{"formula": "ReSTe", "sg": "F-43m, No. 216", "xc": "PET-OMAD-S (machine-learned potential)", "volume [Å³ per atom]": 21, "expt.": "volume 21.11 Å³/atom (296 K, diffraction)"}
{"formula": "CdZn4S4Se", "sg": "R3m", "case": "(11-20) surface, 3.9 Å film", "xc": "DFT (PBEsol)", "remark": "doubtful: it includes the strain energy of another functional's geometry", "surface energy [J/m²]": 0.4}
{"formula": "cubic ZrN", "case": "point defect C_i⁰, calculated in a cell of 32 atoms", "xc": "DFT (r2SCAN)", "largest shift of a host atom [Å]": 1.372}
{"formula": "(1 1 0) Cu2Ni surface", "sg": "Fm-3m, No. 225", "case": "5.6 Å thick layer", "xc": "EAM (force field)", "surface energy [J/m²]": 2.0}
{"formula": "Sn2CuNi3", "sg": "P-6m2, No. 187", "xc": "DFT (PBE)", "formation energy [eV per atom]": -0.1}
{"formula": "GaInN2", "sg": "Cm, No. 8", "case": "point defect Si_Ga (site 2 of 3), on 1 of 9 sublattice sites", "xc": "DFT (r2SCAN)", "lattice constant a [Å]": 12.48, "lattice constant b [Å]": 3.336, "lattice constant c [Å]": 7.929, "mean distance from the doped site to its 4 nearest neighbours [Å]": 1.803, "change in volume per atom [%]": -0.476}
{"formula": "Bi3SbTe6", "sg": "Cm, No. 8", "case": "2D sheet, thickness of 3 layers", "xc": "r2SCAN+D3(BJ)", "remark": "doubtful", "ionization energy [eV]": 5.1}
{"formula": "InTaO4", "sg": "Cmc21", "xc": "DFT-LDA", "remark": "doubtful: it includes the strain energy of another functional's geometry", "formation energy [eV per atom]": -2.6}
{"formula": "WGeSi", "case": "slab cut parallel to the (100) plane, ≈8-Å-thick layer", "xc": "DFT (PBE)", "density of states within about 0.2 eV of the Fermi level [states/eV per atom]": 0.556}
{"formula": "Si3CGe2", "sg": "P3m1, No. 156", "xc": "DFT (PBEsol)", "calculated band gap [eV]": 0.0}
{"formula": "γ-Si3N4", "sg": "Fd-3m, No. 227", "xc": "r2SCAN+D3(BJ)-ATM", "mean electronic relative permittivity": 4.887, "expt.": "Si3N4 (amorphous): electronic permittivity 3.8"}
{"formula": "(1 0 0) Al2GaP2N surface", "sg": "Imm2, No. 44", "case": "5.4 Å thick layer", "xc": "DFT (PBEsol)", "ionization energy [eV]": 5.1}